DFT results

At the PET-OMat-S (machine-learned potential) level, trigonal VGaCGe (P3m1) shows a V/N of 15.7 Å³/atom.
According to DFT (PBE), In3B5C (Amm2) has a V/N of 13.1 Å³/atom.
At the SevenNet-l3i5 (machine-learned potential) level, tetragonal CuIrV2Sc2 (P4/mmm) shows a V/N of 16.4 Å³/atom.
According to DFT (r2SCAN), Fe2P-type dinickel phosphide (uniaxial strain ε = -1.2% along [0001]) has a V/N of 10.8 Å³/atom. When unstrained Ni2P (P-62m) is measured, the volume is 11.17 Å³/atom (diffraction).
According to DFT (PBEsol), GeSi5 (P-3m1) has a V/N of 20.4 Å³/atom.
According to DFT (r2SCAN), cubic SnGe (F-43m) has a V/N of 28.8 Å³/atom.
According to DFT (PBEsol), hexagonal Pb2RbPBr2 (P-6m2) (ε_biax = -2% in the (0001) plane) has a V/N of 30.5 Å³/atom.
According to PET-OMat-S (machine-learned potential), alpha-NaMnO2 (C2/m) has a V/N of 11.3 Å³/atom. Experiment gives NaMnO2 (C2/m) a volume of 10.70 Å³/atom (diffraction).
At the DFT (PBE) level, cubic Fe4N (tetrairon mononitride) (Pm-3m) (remark: doubtful) shows a V/N of 10.9 Å³/atom. Experiment gives Fe4N (P-43m) a volume of 10.89 Å³/atom (diffraction).
At the PET-OMat-S (machine-learned potential) level, rhombohedral PdPtRb4F12 (R-3m) (ε_biax = -1.6% in the (0001) plane) shows a V/N of 18.6 Å³/atom.
According to CHGNet 0.3.0 (machine-learned potential), Ba2BiTaO6 (R-3) has a V/N of 16.3 Å³/atom.
At the PBE+D3(BJ) level, rhombohedral Bi2SSeTe (R3m) (R3m-ordered, unlike-pair fraction 50%) shows a V/N of 29.0 Å³/atom.
At the MACE-MPA-0 (machine-learned potential) level, hexagonal Pd6GeSi2 (P-6) (uniaxial strain ε = -1% along [0001]) shows a V/N of 14.8 Å³/atom.
According to PBE+D3(BJ), orthorhombic AuSe2NbO7 (Cmcm) has a V/N of 14.2 Å³/atom.
According to DFT (PBE), orthorhombic PtZrSi2 (Pmn2_1) has a V/N of 15.9 Å³/atom.
According to rigid-ion Morse (force field), pyrite-type titanium(IV) oxide (at 8 GPa) has a V/N of 9.6 Å³/atom. In the lab, TiO2 (P42/mnm) at ambient pressure shows a volume of 10.38 Å³/atom (diffraction).